formula  symmetry  system  functional  remark  highest phonon wavenumber at q = 0 (without LO–TO splitting) [1/cm]  experimental value
MoCrB8  C2/m  -  PET-OMat-S (machine-learned potential)  without LO-TO splitting  866  -
Mo7Ag  Im-3m, #229  -  EAM (force field)  without LO-TO splitting  276  -
zincblende Si0.5Ge0.5  -  P = 2 GPa  GFN1-xTB (tight binding)  without LO-TO splitting  348  Si0.5Ge0.5 (diamond-type random alloy, Fd-3m): highest zone-centre phonon 490 cm⁻¹ (film, 300 K, Raman scattering)
GaIn2As3  Imm2, #44  +6.75% shear, axes [001] and [100]  DFT-PBE  without LO-TO splitting  236  -
Ge3N4  I-43d, #220  -  MACE-MPA-0 (machine-learned potential)  without LO-TO splitting  783  Ge3N4 (Fd-3m): highest zone-centre phonon 854 cm⁻¹ (polycrystal, Raman)
TaBe2  Fd-3m, #227  P = 12 GPa  DFT-r2SCAN  without LO-TO splitting  709  -
TiPtAl2  Fm-3m  -  DFT-PBE  without LO-TO splitting  316  -
ordered Ge0.9Si0.1  I-4m2, #119  +1.2% shear, axes [001] and [100]  DFT-PBEsol  without LO-TO splitting  389  -
1T-TiSe2  -  -  DFT (LDA)  without LO-TO splitting  307  -
ordered In0.5Ga0.5N  P3m1, #156  -  GFN1-xTB (tight binding)  without LO-TO splitting  466  -
MoTi  Cmmm, #65  -  DFT (LDA)  without LO-TO splitting  244  -
ordered Sn0.25Si0.75O2  C2, #5  -  rigid-ion Morse (force field)  without LO-TO splitting  1057  -
GeSi5  I-4m2, #119  (001)-plane biaxial strain: -1.5%  Tersoff (force field)  without LO-TO splitting  537  -
ordered Ta0.5Nb0.5P  P-6m2, #187  -  r2SCAN+rVV10  without LO-TO splitting  403  -
TiNbBa2O6  P4/mmm, #123  -  DFT-PBEsol  without LO-TO splitting  593  -
ordered GaTe0.25Se0.75  P3m1, #156  -  PET-OMat-S+D3(BJ) (machine-learned potential)  without LO-TO splitting  293  -
CdCoO2  P4/mmm  -  PET-OMat-S (machine-learned potential)  not the ground state; without LO-TO splitting  453  -
SnSi2CGe2  P3m1, #156  -  PET-OMat-S (machine-learned potential)  without LO-TO splitting  722  -
2H-AlN  -  -  PBE+D3  without LO-TO splitting  720  AlN (F-43m): highest zone-centre phonon 646 cm⁻¹ (film, infrared spectroscopic ellipsometry)
ordered In0.8Al0.2N  R3m, #160  -  PET-MAD-S 1.6 (machine-learned potential)  without LO-TO splitting  760  -
VTaC  P3m1, #156  -  PET-OMat-S (machine-learned potential)  without LO-TO splitting  628  -
MgZnO2  Cm  -  DFT (LDA)  without LO-TO splitting  576  -
tiemannite (HgSe)  -  (111)-plane biaxial strain: -2.4%  DFT-r2SCAN  without LO-TO splitting  127  unstrained HgSe (F-43m): highest zone-centre phonon 133 cm⁻¹ (90 K, Raman scattering)
MoHfN2  P4/mmm, #123  using the HfZrN2 cell parameters  SevenNet-0 (machine-learned potential)  without LO-TO splitting  364  -